| compound | symmetry | system | expt. | method | average volume per atom [Å^3/atom] |
|---|---|---|---|---|---|
| Ag2Al2SO3 | Pc, monoclinic | - | - | DFT-PBEsol | 14.3 |
| InScAl3N5 | R3m, rhombohedral | +1.2% strain applied along the [0001] axis | - | r2SCAN+D3(BJ)+SOC | 12.2 |
| ZnTe | P6_3mc, hexagonal | at 4 GPa | ZnTe (F-43m) at ambient pressure: volume 28.22 Å³/atom (diffraction) | CHGNet 0.3.0+D3(BJ) (machine-learned potential) | 26.3 |
| Al3PAs2 | I-4m2, tetragonal | (110) biaxial strain, ε = +0.8% | - | DFT-r2SCAN | 22.2 |